[PBEsol] YIr (space group P6₃/mmc): energy of formation = -0.7 eV/atom; vs observed: YIr (Pm-3m): formation enthalpy -132 kJ/mol (powder, direct synthesis calorimetry at 1473 K)
[OFR2] Mg₂CdZnSe₃S (space group Amm2): energy of formation = -1.0 eV/atom
[r2SCAN] SrPtGe₂Si (space group I4mm): energy of formation = -0.7 eV/atom
[rSCAN] Ru₂CoAl₃ (space group P3̄m1): energy of formation = -0.7 eV/atom
[HSE06] SrNi₂Al₉ (space group P6/mmm): energy of formation = -0.4 eV/atom
[rVV10] ordered SnSe₁.₇₅S₀.₂₅ (space group R3m): energy of formation = -0.3 eV/atom
[r2SCAN] Ni₄ZnSb (space group C2/m): energy of formation = -0.1 eV/atom
[HSE06+D3(BJ)] TiPtSSe₃ (space group Pm): energy of formation = -0.9 eV/atom